- delafossite LaCuO2 (R-3m, No. 166): r²SCAN (remark: the highest of several in any direction) ωLO(Γ) 700 cm^-1
- Mn2SiO4 (Pnma): rVV10 Mn spin moment 3.96 μ_B [experimental value: ordered moment 4.33 μB (tephroite, single crystal, for Mn, 20 K, M2 site, antiferromagnetic component, in applied magnetic field, polarized neutron diffraction)]
- CrS (C2/c): GGA-PBEsol atomic volume 12.9 Å³ per atom [experimental value: CrS (P63/mmc): volume 14.81 Å³/atom (diffraction)]
- ReCl3 (R-3m): r²SCAN (remark: it relaxed far from the starting structure) lattice parameter a 10.286 angstrom, c 22.206 angstrom [experimental value: a = 10.33, c = 20.36 Å (single crystal, high-temperature form, hexagonal axes, X-ray diffraction)]
- iron trigallide (P42/mnm, No. 136): GGA-PBE calculated minimum direct band gap 0.66 eV
- δ-Er2S3 (P21/m): GGA-PBE (remark: 4f levels left out) calculated VBM–CBM gap 1.47 eV [experimental value: band gap 2.58 eV (monoclinic, single crystal)]
- dhcp lanthanum metal: r²SCAN atomic volume 37.4 Å³ per atom [experimental value: volume 37.42 Å³/atom (diffraction)]
- RbCuZrS3 (Cmcm, No. 63), r²SCAN-relaxed geometry: PBEsol with ACBN0's U's calculated VBM–CBM gap 0.95 eV [experimental value: band gap 1.44 eV (diffuse reflectance)]